graphite (C) (P63/mmc), O substituting for C (site 1 of 2), under +3% of biaxial strain in the (0001) plane, 1 in 48 | DFT (LDA) (remark: doubtful: it includes the strain energy of another functional's geometry) | substitutional energy 2.28 eV
hexagonal zirconium monosilicide (No. 194) | DFT (PBEsol) | average vF 3.980 10⁵ m/s
rutile titanium dioxide(0 0 1) slab (No. 136), 7.4 Å film | WC (remark: doubtful: it includes the strain energy of another functional's geometry) | surface formation energy 1.80 J m-2; vs measured: TiO2 (rutile, P42/mnm): mean surface energy 2.2 J/m² (anhydrous surface)
rock salt barium selenide(1 1 0) slab (No. 225), 18.9 Å film | DFT (PBE) | VBM depth below vacuum 3.89 eV; vs measured: BaSe (cubic, Fm-3m): ionisation energy 4.7 eV (298 K, photoelectric threshold)
monoclinic BaNi2As2(0 0 1) slab (No. 12), 7.8 Å film | optB88-vdW | computed bandgap energy 0.00 eV; vs measured: bulk BaNi2As2 (C2/m): band gap 0 eV (a metal, no gap)
Ba2ZrSnO6 (P4/mmm) | HSE06@PBE | computed bandgap energy 3.99 eV; vs measured: BaZr0.5Sn0.5O3 (alloy, Pm-3m): band gap 4.2 eV (UV-vis diffuse reflectance at room temperature)
indium antimonide(1 1 0) slab, 7.0 Å film | DFT (r2SCAN) | surface formation energy 0.47 J m-2
SnSiC2 (P63mc), (10-10) surface, 14.5 Å film | DFT (PBE) | surface formation energy 1.57 J m-2
t-hafnium oxide, Cu_Hf center, 1 in 8 | AM05+U | total magnetic moment per cell 3 μB | largest atomic spin magnetic moment 0.854 μB
aluminum arsenide(1 1 0) slab, 8.1 Å film | PBE+D3(BJ) | VBM depth below vacuum 5.32 eV; vs measured: AlAs (F-43m): ionisation energy 6 eV
cubic MnFeNi6 (No. 225), Zn_Mn center, 1 in 4 | DFT (PBEsol) | lattice parameter a 6.997 angstrom | average distance from the dopant site to its 12 nearest neighbors 2.485 angstrom | volume change per atom -0.001 %
monoclinic Cd5S3Se2 (No. 8), As_Se center (site 1 of 2), 1 in 6 | DFT (r2SCAN) (remark: doubtful: the moment doesn't fit the electron count, so bands are partly filled on this k-mesh) | total magnetic moment per cell 0.556 μB | largest atomic spin magnetic moment 0.137 μB